When beta-molybdic oxide in P2$_1$/c is calculated with DFT-r2SCAN, the 4d orbital population per Mo atom (occupied states) is 3.3, the normalized first moment of the occupied Mo 4d projected density of states about the VBM is -4.20 eV, the 2p orbital population per O atom (occupied states) is 4.7 and the normalized first moment of the occupied O 2p projected density of states about the VBM is -2.52 eV. When CuPSe$_3$ in C2/m is calculated with r2SCAN+rVV10, the C44 is 5.6 GPa, the C55 is 5.4 GPa, the C66 is 23.8 GPa, the C15 is 3.2 GPa, the C25 is -1.7 GPa and the C35 is 0.3 GPa. When C$_{20}$H$_{16}$N$_2$O$_8$ in P$\bar{1}$ is calculated with DFT-HSE06, the theoretical bandgap energy is 2.7 eV. We ran DFT-r2SCAN on Li$_2$GaAlSe$_4$ in I$\bar{4}$ and found that its nearest-neighbour bond length d(Al–Se) is 2.39 angstrom, its nearest-neighbour bond length d(Ga–Se) is 2.42 angstrom and its nearest-neighbour bond length d(Li–Se) is 2.55 angstrom. We ran r2SCAN+SOC on Rb2PdIBr3 in Amm2 and found that its spin splitting of the valence band is 0.00 meV and its conduction-band spin splitting Δ$_c$ is 0.00 meV. When Cs6MgBr8 in Fm-3m is calculated with r2SCAN+rVV10, the nearest-neighbour bond length d(Mg–Br) is 2.75 angstrom and the nearest-neighbour bond length d(Cs–Br) is 3.53 angstrom. We ran r2SCAN+rVV10 on KY2CuBr8 in P-1 and found that its density of states effective mass of holes is 8.7 m₀, its effective valence band density of states (300 K) is 6.4e+20 per cm³ and its VB1–VB2 splitting is 0.27 eV. We ran DFT-r2SCAN on ordered Ti$_2$In$_{0.5}$Ga$_{2.5}$ in P4/m and found that its plasma frequency is 3.31 eV, its RMS Fermi velocity is 3.55 ×10⁵ m/s, its bulk resistivity × electron mean free path is 16.9 ×10⁻¹⁶ Ω m², its smallest intraband plasma frequency is 2.77 eV, its largest principal plasma frequency is 3.56 eV and its product of bulk resistivity and mean free path (ρ$_{0λ}$) along the optimal axis is 15.6 ×10⁻¹⁶ Ω m². We ran DFT-r2SCAN on Sr$_2$Pd$_5$Sb$_2$ in P4/mmm and found that its 4d orbital population per Pd atom (occupied states) is 9.5, its Pd 4d-band center vs. E$_F$ (occupied states) is -2.76 eV, its 5s orbital population per Sb atom (occupied states) is 1.6, its Sb 5s-band center vs. E$_F$ (occupied states) is -10.05 eV, its 5p orbital population per Sb atom (occupied states) is 3.7 and its Sb 5p-band center vs. E$_F$ (occupied states) is -3.50 eV. We ran DFT-r2SCAN on La8IrPd2 in C2/m (remark: metallic, and in good metals electrons carry most of the heat) and found that its bulk-to-shear modulus ratio is 1.93, its longitudinal speed of sound is 2.72 km s⁻¹, its transverse elastic wave velocity v$_t$ is 1.50 km s⁻¹, its Debye velocity is 1.67 km s⁻¹, its Θ$_D$ is 156 K and its lower limit of lattice thermal conductivity is 0.31 W/(m·K). When La$_8$Co$_2$In$_3$ in Pmn2$_1$ is calculated with DFT-r2SCAN, the 5d orbital population per La atom (occupied states) is 2.3, the La 5d-band center vs. E$_F$ (occupied states) is -1.45 eV, the 4f orbital population per La atom (occupied states) is 0.2, the La 4f-band center vs. E$_F$ (occupied states) is -1.09 eV, the 3d orbital population per Co atom (occupied states) is 7.8 and the Co 3d-band center vs. E$_F$ (occupied states) is -1.83 eV. Experimentally, Ba2Cu5F14 (C2/c) has a volume of 13.23 Å³/atom (diffraction). When Ba2Cu5F14 in C2/c is calculated with r2SCAN+U, the atomic volume is 13 Å3/atom.